Calculated properties

Within vdW-DF3-opt2, hexagonal Al3Ta [P63/mmc] is found to have a volume per atom of 16.1 Å³/atom. Measurements on Al3Ta (I4/mmm) find a volume of 15.75 Å³/atom (293 K, diffraction).
Within DFT (LDA), monoclinic K4CsH5 [C2/m] is found to have an electron effective mass of 0.54 m_e.
Within DFT (LDA), trigonal PtZr3Se8 [P-3m1] (at p = 6 GPa) is found to have a density of states N(E) averaged over approximately E_F ± 0.4 eV of 0.220 states/eV per atom.
Within SevenNet-l3i5 (machine-learned potential), tetragonal Co2TaB2 [I4/mmm] (under biaxial strain of -2.25% in the (110) plane) is found to have a lowest Γ-point phonon frequency excluding acoustic modes (imaginary reported as negative) of 138.1 cm-1.
monoclinic Sn2Li2KCsS4 [Cm] was studied in DFT-PBEsol, where its heat of formation equals -0.98 eV/atom.
Within MGGAC, triclinic H2InBr5 [P1] is found to have a calculated minimum direct band gap of 3.938 eV.
Within PET-OMat-S (machine-learned potential), CrMn2Ga [Fm-3m] (+1.2% biaxial strain in the (001) plane) is found to have a lowest Γ-point phonon frequency excluding acoustic modes (imaginary reported as negative) of 149.9 cm-1.
trigonal Ag3CsSe2 [P-3m1] was studied in r²SCAN50, where its calculated bandgap energy equals 5.15 eV.
tetragonal Ag4MgP2 [P42/mnm] was studied in DFT-PBEsol, where its volume per atom equals 17.8 Å³/atom.
trigonal TiCaTeO6 [P312] was studied in DFT-PBEsol, where its volume per atom equals 12.8 Å³/atom.
tetragonal CuCsC2 [P42/mmc] was studied in r²SCAN-L, where its volume per atom equals 27.7 Å³/atom.
tetragonal Zn3Mg2Te5 [I-4m2] (under uniaxial strain of +0.75% in the [110] direction) was studied in DFT-r2SCAN (remark: without LO-TO splitting), where its ω_max(Γ) equals 302 cm-1.
hexagonal InTi4SiC2 [P-6m2] was studied in DFT-HSE06 (remark: doubtful: it includes the strain energy of another functional's geometry), where its heat of formation equals -0.86 eV/atom.
Al2WO6 [P-31m] (-2.4% biaxial strain in the (0001) plane) was studied in DFT-PBEsol, where its lowest Γ-point phonon frequency excluding acoustic modes (imaginary reported as negative) equals 264.9 cm-1, its orientationally averaged electronic relative permittivity ε_r,∞ equals 5.288, its direction-averaged n(0) equals 2.300 and its birefringence (n_e − n_o) equals 0.236.
hexagonal AlMoTi2C2 [P63mc] was studied in PET-OMat-S (machine-learned potential), where its C44 equals 134.6 GPa, its Poisson's ratio (Hill) equals 0.215, its polycrystalline P-wave velocity equals 8.027 km/s, its v_t (polycrystal) equals 4.837 km/s and its Debye temperature from elastic wave velocities equals 686.4 K.
trigonal SnSrF6 [P312] (shear strain of +5.4% between the [11-20] and [1-100] directions) was studied in r²SCANh, where its calculated bandgap energy equals 7.66 eV.
tetragonal IrCo2Si3 [P4/mmm] was studied in MACE-MPA-0 (machine-learned potential), where its heat of formation equals -0.37 eV/atom.
HfTiN2 [I41/amd] was studied in DFT-HSE06, where its density of states N(E) averaged over approximately E_F ± 0.2 eV equals 0.312 states/eV per atom.
Within DFT-HSE06, rock-salt CrN [Fm-3m] (remark: doubtful) is found to have a calculated bandgap energy of 0.36 eV.
Within r²SCAN+SOC, orthorhombic Bi4YLa3 [Cmmm] is found to have a calculated bandgap energy of 0.00 eV.
Within PET-OMat-S (machine-learned potential), tetragonal AlMn2Si [I4mm] is found to have a lowest Γ-point phonon frequency excluding acoustic modes (imaginary reported as negative) of 167.9 cm-1.
Within BEEF-vdW, LaLu2Cu [P4mm] is found to have a lowest Γ-point phonon frequency excluding acoustic modes (imaginary reported as negative) of 74.78 cm-1.
Within vdW-DF3-opt2, hexagonal BN (shear strain of +4.5% between the [1-100] and [0001] directions) is found to have a lowest Γ-point phonon frequency excluding acoustic modes (imaginary reported as negative) of 48.93 cm-1.
Within rVV10, trigonal PtTiZrSe6 [P3m1] (remark: without LO-TO splitting) is found to have an ω_max(Γ) of 260 cm-1.